Calculated properties

Calculations on AsBe4Na4P3 (space group Imm2) with HSE06 yield a volume of 17.5 Å³/atom. Calculations on lead diselenide (space group I4/mcm) (under 1 GPa pressure) with HSE06 yield a volume of 26.6 Å³/atom. Calculations on AlGa2InP4 (space group P-4m2) (+0.5% biaxial strain parallel to (001)) with PBEsol+D3(BJ) yield a computed smallest direct gap of 1.380 eV. With HSE06, we obtain for InLu2O6Sn3 (space group C2/m) (-3% biaxial strain parallel to (010), zero out-of-plane strain) a density of states within about 0.4 eV of the Fermi level of 0.109 states/eV per atom, an energy relative to the unstrained cell of 28.61 meV/atom and a mean in-plane stress, positive in tension of -10.15 GPa. Calculations on BaGe3Zn (space group I4mm) with GGA-PBEsol yield a lowest optical phonon at the zone centre (negative if imaginary) of 84.77 cm⁻¹, a resistivity from phonons at 300 K (in the basal plane) of 11.70 μΩ cm, a resistivity from phonons at 300 K (along c) of 113.8 μΩ cm, an electron-phonon coupling constant λ of 0.512 and an electrons' mean free path at 300 K of 8.455 nm. With r²SCAN, we obtain for BeGeNa2S2Se2 (space group C2) a volume of 22.4 Å³/atom. When unstrained GaSb (zinc blende, F-43m) is measured, the highest zone-centre phonon is 225.6 cm⁻¹ (Raman scattering). Calculations on zinc-blende GaSb (space group F-43m) (+2.4% shear strain between [001] and [110]) with r²SCAN (remark: without LO-TO splitting) yield a highest zone-center phonon of 226 cm-1. Calculations on Ni3CuPt2 (space group C2/m) with AM05 yield a magnetic moment of 0.41 μB/atom. Calculations on CuNi2Ti (space group I-4m2) with r²SCAN yield a formation energy of -0.33 eV/atom. With MACE-MPA-0 (machine-learned potential), we obtain for AcHO (space group R-3m) a formation energy of -2.22 eV/atom. With r²SCAN, we obtain for AlCuInLiTe4 (space group I-4) (+1% uniaxial strain parallel to [110]) a static dielectric constant of 10.0. Calculations on Ga3PtSc3Si2 (space group P-62m) with r2SCAN-L yield a formation energy of -0.75 eV/atom. With r²SCAN, we obtain for AgNiPtW (space group I-4m2) a resistivity at 300 K of 36.8 μΩ cm. Calculations on CHfNV (space group P-6m2) (using the HfNbCN cell parameters) with HSE06 (remark: doubtful: the average over energy may be far from the value at the Fermi level itself, and can even change the other way) yield a density of states within about 0.2 eV of the Fermi level of 0.180 states/eV per atom. Calculations on Al3AsGa2N4 (space group R3m) with HSE06 yield a computed band gap of 0.00 eV. With HSE06, we obtain for F6Mn2Sr (space group P-31m) a computed band gap of 4.65 eV.